Computed values

ordered Mg0.25Cd0.75S (C2/m, no. 12) by LC-ωPBE → calculated minimum direct band gap 6.558 eV
HfRhBi (F-43m) by mTASK → calculated minimum direct band gap 0.568 eV
ordered In0.2Al0.8P0.2As0.8 (R3m, no. 160), [0001] axis strained uniaxially by +0.75% by HISS → calculated minimum direct band gap 2.216 eV
Ba6SSe3Te2 (C2/m, no. 12) by PBE0+SOC → calculated minimum direct band gap 3.065 eV
LiZnSeCl (R3m, no. 160) by DD-PBE0 → calculated minimum direct band gap 3.707 eV
half-Heusler TiIrSb, +2.4% [110] uniaxial strain, lateral dimensions fixed by v2-sregTM → calculated minimum direct band gap 1.668 eV; vs experimental value: unstrained TiIrSb (F-43m): smallest direct gap = 2.4 eV (powder, diffuse reflectance)
AlSiCN (P3m1, no. 156), (0001) plane strained biaxially by +2.4%, remaining dimensions unchanged by r2SCAN50 → calculated minimum direct band gap 7.766 eV
PdO2 (R-3m, no. 166) by LDA → calculated minimum direct band gap 1.522 eV
monoclinic GaTe (C2/m), +3% uniaxial strain along [010] by rVV10 → calculated minimum direct band gap 0.224 eV; vs experimental value: unstrained GaTe (monoclinic, C2/m): band gap = 1.8 eV (direct)
AsPO4 (Cmcm) by DD-RSH-CAM → calculated minimum direct band gap 7.338 eV
In4Ga2P3Sb3 (Pmm2, no. 25) by r²SCAN (remark: doubtful: the gap is so narrow that the bands may be crossed or inverted) → calculated minimum direct band gap 0.097 eV
BaO3 (Aea2, no. 41), P = 5 GPa by HSE06 → calculated minimum direct band gap 4.768 eV
ordered BeCdZn0.5Hg0.5S3 (Cm, no. 8), [100], [010] shear strain component = +0.75% by HSE06 → calculated minimum direct band gap 2.354 eV
ordered NaMg0.5Zn0.5As (P-4m2, no. 115) by HSE12s → calculated minimum direct band gap 1.143 eV, harmonic mean of the directional hole effective masses 0.207 mₑ
TlHGeF6 (P1), on the lattice of TlHSnF6 by HSE06 → calculated minimum direct band gap 6.536 eV
CdZn7Se2Te6 (Pmm2), +1.6% biaxial strain in the (010) plane, other dimensions held by HSEsol → calculated minimum direct band gap 1.624 eV
Cs2SrH4 (I4/mmm, no. 139) by HSE06 → calculated minimum direct band gap 3.865 eV
LaCu2InO4 (P-3m1, no. 164) by HSE06 → calculated minimum direct band gap 2.377 eV
ordered In0.25Ga0.25Al0.5N (P-42m, no. 111), P = 5 GPa by HSE06 → calculated minimum direct band gap 3.301 eV
ordered In0.25Al0.25Ga0.5As (Amm2, no. 38) by PBEsol → calculated minimum direct band gap 0.324 eV
SrBi2O6 (P-31m, no. 162) by PBEsol+D3(BJ) → calculated minimum direct band gap 1.666 eV
RbAgC2 (P4/mmm) by HSE06 → calculated minimum direct band gap 3.792 eV
CdCu2GeTeSe3 (Cm, no. 8), lattice fixed to that of MgCu2GeTeSe3 by PBEsol0 → calculated minimum direct band gap 1.352 eV
Mg2Cd4S3Se3 (P3m1, no. 156), (0001) plane strained biaxially by +2%, remaining dimensions unchanged by PBEsol+D3(BJ) → calculated minimum direct band gap 0.958 eV
Rb2AgRhH6 (P-3m1, no. 164), -1.5% biaxial strain parallel to (0001) by LDA → calculated minimum direct band gap 2.063 eV
ordered MgSe0.25Te0.75 (R3m, no. 160), lattice fixed to that of Mg4STe3 by HSE06 → calculated minimum direct band gap 2.899 eV
ordered In0.5Al0.5P0.5As0.5 (Pmm2, no. 25) by LDA → calculated minimum direct band gap 1.100 eV
ordered BeSn0.5Si0.5As2 (I-4, no. 82), +1.6% biaxial strain parallel to (110) by r²SCAN → calculated minimum direct band gap 1.257 eV
YAgSeS (P3m1, no. 156) by HSEsol → calculated minimum direct band gap 2.622 eV
InGa2P2Sb (Imm2, no. 44), [010] axis strained uniaxially by -2.25% by MS2 → calculated minimum direct band gap 0.526 eV
ordered Cd0.75Zn0.25S0.5Te0.5 (R3m, no. 160) by HSE06 → calculated minimum direct band gap 0.957 eV
ScYN2 (P4mm, no. 99) by SCAN → calculated minimum direct band gap 0.431 eV